| Compound | Space group | System | measured | Functional | Remark | Energy of formation [eV per atom] |
|---|---|---|---|---|---|---|
| Ca₂NbO₆Ti | P4/mmm | - | - | PBE | - | -2.9 |
| Bi₂InS₉Sb₃ | - | freestanding sheet | - | PBEsol | - | -0.3 |
| ordered W₀.₅Mo₀.₅SeTe | P3m1 | - | - | rev-vdW-DF2 | - | -0.4 |
| LaOSbZn | P4/nmm | - | - | SevenNet-l3i5 (machine-learned potential) | - | -1.8 |
| Hf3ZrN4 | Cmmm | - | - | MACE-MPA-0 (machine-learned potential) | - | -1.8 |
| FeH₂Zr | Cmmm | - | - | PET-OMat-S (machine-learned potential) | - | -0.2 |
| 10H-SZn | - | - | SZn (phase not stated): formation enthalpy = -206 kJ/mol (298 K) | SCAN | doubtful: it includes the strain energy of another functional's geometry | -1.0 |
| AgAsCa | P6₃/mmc | - | - | rSCAN | doubtful: it includes the strain energy of another functional's geometry | -0.8 |
| O₆Pb₂SnTi | P4mm | - | - | r²SCAN | doubtful: it includes the strain energy of another functional's geometry | -2.1 |
| TaTi3Si4 | Pmmm | - | - | r²SCAN | doubtful: it includes the strain energy of another functional's geometry | -0.4 |
| Ba₃O₉PbTi₂ | Cmmm | - | - | PBEsol | - | -2.7 |
| ordered VW₀.₅Mo₀.₅S₄ | P6̄m2 | - | - | LDA | doubtful: it includes the strain energy of another functional's geometry | -1.1 |
| TiSi3O8 | P3 | - | - | TPSS | doubtful: it includes the strain energy of another functional's geometry | -2.9 |
| O₃SiZn | Ibam | initially C2/c | O3SiZn (phase not stated): formation enthalpy = -1263 kJ/mol (298 K) | SevenNet-0 (machine-learned potential) | - | -2.3 |
| ordered Cd₀.₇₅Zn₀.₂₅S₀.₇₅Se₀.₂₅ | Imm2 | - | - | r²SCAN | - | -0.8 |
| HfO₄Si | I4̄m2 | - | HfO4Si (I41/amd): formation enthalpy = -2050 kJ/mol (powder, 298 K, drop solution calorimetry) | LDA | - | -3.4 |
| ordered PbHf₀.₅Zr₀.₅O₃ | P4/mmm | - | - | vdW-DF-cx | doubtful: it includes the strain energy of another functional's geometry | -2.7 |
| CoNi₂Pt | R3m | - | - | PBEsol | doubtful: it includes the strain energy of another functional's geometry | 0.1 |
| CrN₆Ta₅ | P3̄1m | - | - | PBE | - | -0.8 |
| CaN₂Zn₂ | P2/m | - | - | PBEsol | - | -0.2 |
| CuPd₃Sn₂ | Immm | - | - | r²SCAN | - | -0.4 |
| Ge₃PbSn₄ | P3m1 | - | - | LDA | - | 0.1 |
| HgSnZn₂ | F4̄3m | - | - | MACE-MPA-0 (machine-learned potential) | - | 0.2 |
| CoFeNiPt | Pmmm | - | - | PBE | doubtful: it includes the strain energy of another functional's geometry | -0.1 |